GaP (gallium phosphide)
functional: PBEsol
volume: 20 Å³/atom
lab value: volume 20.24 Å³/atom (diffraction)

zircon-type lutetium phosphate (I41/amd, no. 141)
functional: PBEsol
volume: 11 Å³/atom
lab value: volume 11.40 Å³/atom (diffraction)

AgRhO2 (R-3m, no. 166)
functional: PBE
volume: 13 Å³/atom

B1 calcium telluride
functional: PBEsol
volume: 31 Å³/atom
lab value: volume 31.93 Å³/atom (diffraction)

hexagonal close-packed barium
functional: PBEsol
volume: 58 Å³/atom
lab value: Ba (Im-3m): volume 62.50 Å³/atom (5 K, diffraction)

TiWN (P3m1, no. 156)
functional: PBEsol
volume: 12 Å³/atom

ordered Sn0.25Si0.75 (P3m1, no. 156)
functional: LDA
volume: 23 Å³/atom

BN (Fmm2), -1.5% biaxial strain in the (010) plane
functional: GFN1-xTB (tight binding)
volume: 9 Å³/atom
lab value: unstrained BN (F-43m): volume 5.91 Å³/atom (diffraction)

ordered Cs0.75K0.25Br (Pm-3m, no. 221)
functional: PBEsol
volume: 44 Å³/atom

2H-SnS2 (P-3m1), +2% biaxial strain in the (0001) plane
functional: SevenNet-l3i5+D3(BJ) (machine-learned potential)
volume: 23 Å³/atom

AgCd (Pm-3m, no. 221)
functional: AM05
volume: 18 Å³/atom
lab value: volume 18.46 Å³/atom (diffraction)

TiC2 (titanium dicarbide) (P6/mmm, no. 191)
functional: r2SCAN
volume: 8 Å³/atom

half-Heusler LiInGe
functional: PET-OMAD-S (machine-learned potential)
volume: 21 Å³/atom

LaYNb2O8 (C2)
functional: PET-OMAD-S (machine-learned potential)
volume: 13 Å³/atom

NaMgAs (P4/nmm, no. 129), +2% biaxial strain in the (001) plane
functional: PBEsol
volume: 23 Å³/atom
lab value: unstrained NaMgAs (P4/nmm): volume 23.26 Å³/atom (diffraction)

SrIr2 (Fd-3m, no. 227)
functional: vdW-DF2
volume: 21 Å³/atom

GaAlNAs (P3m1)
functional: MACE-MPA-0 (machine-learned potential)
volume: 17 Å³/atom

NaCl-type strontium sulfide, +2.4% uniaxial strain along [111]
functional: LDA
volume: 26 Å³/atom
lab value: unstrained SrS (Fm-3m): volume 27.14 Å³/atom (diffraction)

gamma titanium aluminide
functional: r2SCAN
volume: 16 Å³/atom

RuAl (ruthenium aluminide) (P3m1, no. 156)
functional: PBE
volume: 15 Å³/atom
lab value: RuAl (Pm-3m): volume 13.39 Å³/atom (diffraction)

Ti3SiCN3 (P4mm, no. 99)
functional: GFN1-xTB (tight binding)
volume: 9 Å³/atom

RuIrAgCu (P3m1, no. 156)
functional: PET-MAD-S 1.6 (machine-learned potential)
volume: 14 Å³/atom

Zr2TiB6 (R-3m, no. 166)
functional: PET-OMAD-S (machine-learned potential)
volume: 10 Å³/atom

K4ClF3 (Pm-3m, no. 221)
functional: PET-OMAD-S (machine-learned potential)
volume: 23 Å³/atom

WGe (P-6m2, no. 187)
functional: AM05
volume: 16 Å³/atom

In2AlNAs2 (I-4m2)
functional: PBEsol
volume: 22 Å³/atom

ordered K0.25Li0.75Br (Pm-3m, no. 221)
functional: r2SCAN
volume: 26 Å³/atom

TiRh3 (Pm-3m, no. 221)
functional: LDA
volume: 13 Å³/atom
lab value: volume 13.96 Å³/atom (diffraction)

IrAl3 (P63/mmc, no. 194), -1.5% biaxial strain in the (0001) plane
functional: SevenNet-l3i5 (machine-learned potential)
volume: 15 Å³/atom

Al2AsSb (P-4m2)
functional: rSCAN
volume: 26 Å³/atom

KS3Br (R3m, no. 160)
functional: PBE
volume: 34 Å³/atom

CdGeO3 ilmenite (R-3)
functional: PBEsol
volume: 11 Å³/atom
lab value: CdGeO3 (C2/c): volume 13.41 Å³/atom (diffraction)